[PBEsol] rock-salt PbTe (space group Fm-3m): cell volume per atom = 33.4 Å3/atom [observed: volume 29.18 Å³/atom (diffraction)]
[PET-MAD-S 1.6 (machine-learned potential)] hexagonal LaRu3Si2 (space group P6/mmm, #191): cell volume per atom = 16.7 Å3/atom [observed: LaRu3Si2 (P63/m): volume 16.55 Å³/atom (diffraction)]
[PBE] orthorhombic Pt5Ga3 (space group Cmmm, #65), at 5 GPa: density of states N(E) averaged over approximately EF ± 0.2 eV = 0.339 states/eV per atom
[r2SCAN] CuFe2Se4 (space group Fd-3m) (remark: doubtful: it includes the strain energy of another functional's geometry): formation energy from the elements = -0.20 eV atom⁻¹
[PBEsol] trigonal WTiCN (space group P-3m1, #164), +1.5% (0001) biaxial strain, out-of-plane dimension fixed: DOS at EF = 0.694 states/eV per atom, E_strain = 9.029 meV atom⁻¹, mean in-plane stress (negative in compression) = 9.446 GPa
[r2SCAN] WMo2 (space group P-3m1), +3% uniaxial strain along [0001]: density of states N(E) averaged over approximately EF ± 0.2 eV = 0.513 states/eV per atom, mean carrier speed at the Fermi energy = 7.826 10⁵ m/s, uniaxial stress (tension positive) = 8.425 GPa
[PET-MAD-S 1.6 (machine-learned potential)] tetragonal La2ScAlO6 (space group P4/mmm, #123), at 5 GPa: lowest zone-center optical phonon frequency (negative if imaginary) = -43.51 cm-1
[PBE] orthorhombic WCo7 (space group Pmm2, #25), +1.5% equibiaxial strain in (100): total magnetic moment per atom = 1.12 μB/atom